trirutile Bi<sub>2</sub>MgO<sub>6</sub>, -1% (001) biaxial strain | r²SCANh | calculated electronic band gap 0.84 eV; vs measured: unstrained Bi2MgO6 (trirutile, P42/mnm): band gap = 1.66 eV (powder, UV-Vis diffuse reflectance)
MgO<sub>6</sub>PV (space group Cm, #8) | HSE | mean atomic volume 12.1 A^3/atom
SrCaAgN (space group Cmcm) | GGA-PBEsol | E<sub>form</sub> -0.59 eV atom⁻¹
ClCsGeO<sub>6</sub> (space group P312, #149), [11-20] axis strained uniaxially by +0.8% | r²SCAN | total energy per atom referenced to zero strain 0.370 meV atom⁻¹ | stress along the uniaxial loading direction (positive for tension) 1.231 GPa
Ba<sub>2</sub>O<sub>6</sub>TiW (space group Fm-3m, #225) | GGA-PBEsol | E<sub>form</sub> -2.89 eV atom⁻¹
ClFH<sub>8</sub>N<sub>2</sub> (space group F-43m, #216) | WC | E<sub>form</sub> -0.94 eV atom⁻¹
InIr<sub>2</sub>Ta (space group P4/mmm, #123), fixed TaCo<sub>2</sub>In cell | GGA-PBEsol | ⟨d<sub>NN</sub>⟩ 2.645 Å | average Ir-site bond length (9 nearest neighbors) 2.686 Å
NiSbSe<sub>4</sub> (space group C2/m, #12), under 0.5 GPa | optB88-vdW | calculated electronic band gap 0.00 eV
AuCu<sub>2</sub>GaLu<sub>4</sub> (space group R-3m, #166) | vdW-DF | electronic density of states near the Fermi level (within about 0.2 eV) 0.603 states/eV per atom
SbGa4NAs4 (space group R3m) | PET-MAD-S 1.6 (machine-learned potential) | bulk modulus B 67 GPa
C<sub>16</sub>H<sub>8</sub>Br<sub>2</sub>P<sub>2</sub>O<sub>2</sub> (space group P2<sub>1</sub>/c, #14) | r²SCAN+rVV10 (remark: doubtful: the cells may differ in a second way, such as a distortion that only some of them made, so their differences needn't come from the stated change) | mean atomic volume 11.4 A^3/atom
Cu<sub>5</sub>Ta<sub>3</sub> (space group Cmmm, #65), fixed Ta<sub>3</sub>Co<sub>5</sub> cell | GGA-PBEsol | ⟨d<sub>NN</sub>⟩ 2.525 Å | average Cu-site bond length (12 nearest neighbors) 2.627 Å
Al<sub>5</sub>Ga<sub>2</sub>P<sub>7</sub> (space group R3m, #160) | r²SCAN | mean atomic volume 20.4 A^3/atom
Co<sub>3</sub>Rh (space group P-6m2, #187) | HSE | calculated electronic band gap 0.00 eV
Cd<sub>3</sub>Mg<sub>3</sub>S<sub>4</sub>Se<sub>2</sub> (space group P3m1, #156), -1.5% (0001) biaxial strain | GAM | average electron effective mass 0.21 m_e
zinc-blende BeS (space group F-43m), -1% biaxial strain in the (001) plane | PBEsol+D3(BJ) | average electron effective mass 0.35 m_e
Mg<sub>2</sub>OSc<sub>6</sub> (space group Fm-3m, #225), -4.5% (110) biaxial strain | HSE | electronic density of states near the Fermi level (within about 0.2 eV) 0.680 states/eV per atom | total energy per atom referenced to zero strain 43.31 meV atom⁻¹ | avg. in-plane stress (+ = tension) -7.863 GPa
Au<sub>3</sub>Ni<sub>4</sub> (space group C2/m, #12), ferromagnetic | r²SCAN | mean atomic volume 13.6 A^3/atom
MoO<sub>6</sub>Sr<sub>3</sub> (space group P2<sub>1</sub>/c, #14) | r²SCAN | a-axis lattice constant 5.822 Å | lattice parameter b 6.078 Å | unit-cell parameter c 10.17 Å | calculated density 5.111 g/cc | ⟨d<sub>NN</sub>⟩ 2.092 Å | lattice angle β of the conventional cell 124.8 degrees
CsI<sub>3</sub>In (space group R-3, #148), +1.5% biaxial strain in (0001), no Poisson relaxation | GGA-PBEsol | total energy per atom referenced to zero strain 2.213 meV atom⁻¹ | avg. in-plane stress (+ = tension) 0.588 GPa
FeTi2Te4 (space group C2/m) | optB88-vdW (remark: doubtful: it includes the strain energy of another functional's geometry) | E<sub>form</sub> -0.50 eV atom⁻¹
Cd<sub>2</sub>CuGaTe<sub>4</sub> (space group I-42m, #121) | GGA-PBEsol | E<sub>form</sub> -0.30 eV atom⁻¹
Mg<sub>2</sub>O<sub>6</sub>SbY (space group R3, #146), [0001]–[1-100] shear strain: +2.4% | HSE06+BSE | E<sub>B</sub> of the lowest-lying direct exciton 0.736 eV | energy of the lowest optically active exciton 4.986 eV | n at 589 nm including e–h interaction 1.962
InNaSc<sub>2</sub>Se<sub>4</sub> (space group P2/m, #10) | PET-MAD-S 1.6 (machine-learned potential) | arithmetic mean of the Voigt and Reuss shear moduli 29.96 GPa | isotropic Young's modulus in the Voigt–Reuss–Hill (VRH) scheme 72.20 GPa | ν<sub>VRH</sub> 0.205 | polycrystalline longitudinal sound velocity 4.177 km s⁻¹ | transverse elastic wave velocity in the polycrystal 2.545 km s⁻¹ | Debye characteristic temperature from elastic data 288.6 K
CdFe<sub>2</sub>Si (space group P4/mmm, #123) | WC | net magnetic moment μ 0.55 μ_B/atom
Ga<sub>6</sub>Hf<sub>10</sub>N (space group P-31m, #162) | GGA-PBEsol | E<sub>form</sub> -0.71 eV atom⁻¹
Mg2CdPbSeTe3 (space group Pm) | HSE | calculated density 5.044 g/cc | ⟨d<sub>NN</sub>⟩ 2.755 Å | a-axis lattice constant 7.724 Å | lattice parameter b 4.486 Å | unit-cell parameter c 7.944 Å | lattice angle β of the conventional cell 96.90 degrees
Al<sub>4</sub>Mo<sub>2</sub>Pt<sub>2</sub>Ti (space group C222, #21), under 4 GPa | optPBE-vdW | electronic density of states near the Fermi level (within about 0.2 eV) 0.852 states/eV per atom
hexagonal MoP, -1% (11-20) biaxial strain | MS1 | mean atomic volume 14.2 A^3/atom; vs measured: unstrained MoP (P-6m2): volume = 14.35 Å³/atom (diffraction)
Cu2ZnHfS4 (space group Pmn21) | GGA-PBEsol | harmonic mean of the directional hole effective masses 0.948 m_e
HfOSe (space group P4/nmm, #129), -2.25% (110) biaxial strain | MACE-MPA-0 (machine-learned potential) | mean atomic volume 14.2 A^3/atom
HgPb<sub>2</sub>S<sub>2</sub>Te (space group I-4m2, #119) | GGA-PBEsol | mean atomic volume 34.2 A^3/atom